Calculated properties

We ran PBEsol on SnLi8O6 in R-3 and found that its density is 3.418 g/cm3, its average nearest-neighbor distance is 1.923 Å, its lattice parameter along the a axis is 5.457 Å, its c-axis lattice parameter is 15.28 Å and its mean bond length between the Sn site and its 6 nearest neighbours is 2.101 Å. Measurements on it find a = 5.464, c = 15.267 Å (diffraction).
We ran PBE on Rb2PtF6 in P-3m1 and found that its density is 4.971 g/cm3, its average nearest-neighbor distance is 2.213 Å, its lattice parameter along the a axis is 6.092 Å, its c-axis lattice parameter is 4.989 Å and its mean bond length between the Pt site and its 6 nearest neighbours is 1.969 Å. When it is measured, a = 5.954, c = 4.805 Å (298 K, powder X-ray diffraction).
We ran PBE on HfZn2SiO6 in R3 and found that its density is 6.976 g/cm3, its average nearest-neighbor distance is 1.884 Å, its lattice parameter along the a axis is 5.113 Å, its c-axis lattice parameter is 13.67 Å and its mean bond length between the Si site and its 6 nearest neighbours is 1.828 Å.
When Zn3V in Pm-3m (ε_biax = -3% in the (001) plane) is calculated with PBE, the density is 7.590 g/cm3, the average nearest-neighbor distance is 2.623 Å, the minimum first-shell distance around V is 2.623 Å, the maximum first-shell V–neighbour separation r_max is 2.701 Å and the out-of-plane strain normal to (001) is 2.725 %.